First-principles data

Formula; Symmetry; System; Theory; Remark; Result; experimental value
Be₄RuGe (beryllium ruthenium germanide); F4̄3m; -; r2SCAN; -; bulk modulus B 172 GPa; -
Lu₂Co₃NiSi₄ (lutetium cobalt nickel silicide); Ibam; Ibam chemical order, 50% hetero-pairs; PBEsol; -; volume per atom 13.8 A^3/atom; -
PdAgBr₆ (palladium silver bromide); C2/m; biaxially strained by +1% in the (001) plane; rev-vdW-DF2; -; volume per atom 28.7 A^3/atom; -
intermetallic MnCuGa₂; P4/mmm; -; MACE-MPA-0 (machine-learned potential); -; "elastic stiffness coefficient c44 40.67 GPa; νH 0.356; longitudinal wave velocity of the polycrystalline aggregate 4.435 km s⁻¹; isotropic aggregate VS 2.096 km s⁻¹; ΘD (elastic) 293.7 K"; -
C₂N₂Se₂Sn; P1̄; -; LAK; doubtful: it includes the strain energy of another functional's geometry; formation enthalpy 0.17 eV/atom; -
Sr3Ca5Ni2S12; R32; -0.8% biaxial strain in the (11-20) plane; r2SCAN; -; "length of lattice vector c 13.39 Å; ρ 3.341 g/cm^3; average nearest-neighbor distance ⟨dNN⟩ 2.543 Å; minimum first-shell coordination distance d_min of Ca 2.737 Å; distance from Ca to its farthest first-shell neighbor 3.625 Å; out-of-plane strain normal to (112̄0) 0.651 %"; -
trigonal Se; P3121; +4.5% uniaxial strain along [11-20], other dimensions held; vdW-DF2; -; CBM effective mass 0.23 m0; -
intermetallic Mn₅Pd; Pmmm; -; r2SCAN; -; "ρ 9.354 g/cm^3; average nearest-neighbor distance ⟨dNN⟩ 2.302 Å; a-axis length 2.508 Å; length of lattice vector b 3.916 Å; length of lattice vector c 6.888 Å; average nearest-neighbor distance at the 14-coordinate Pd site 2.639 Å"; -
InGaO3; P61; -; HSEsol; -; computed E_gap 3.54 eV; InGaO3 (β-Ga2O3 type, C2/m): band gap 3.3 eV (approximate)
PoTi; P6₃/mmc; -; N12; -; formation enthalpy -0.05 eV/atom; -
ClLa₂O₄Y; P4/mmm; -; PBEsol; -; softest optical mode frequency at q = 0 (negative if unstable) 33.00 1/cm; -
C7H3ClN2O2; P-1; at 6 GPa; r2SCAN+D3(BJ); doubtful; harmonic average of the effective mass of holes over crystal directions 3.218 m0; -
FH₁₁Y₄; Cm; -; r2SCAN; -; formation enthalpy -1.01 eV/atom; -
ZnWO4; P2/c; -2% biaxial strain in the (010) plane; PBEsol; -; volume per atom 10.8 A^3/atom; unstrained ZnWO4 (P2/c): volume 11.07 Å³/atom (293 K, diffraction)
intermetallic HfZrPt₂Pd₄; P4/mmm; biaxially strained by +0.8% in the (110) plane; vdW-DF3-opt2; doubtful: the average over energy may be far from the value at the Fermi level itself, and can even change the other way; density of electronic states g(E) within roughly 0.2 eV on either side of the Fermi level 0.307 states/eV per atom; -
LaCuO3; R-3c; -0.5% biaxial strain in the (0001) plane; r2SCAN; -; volume per atom 11.4 A^3/atom; unstrained LaCuO3 (R-3c): volume 11.54 Å³/atom (diffraction)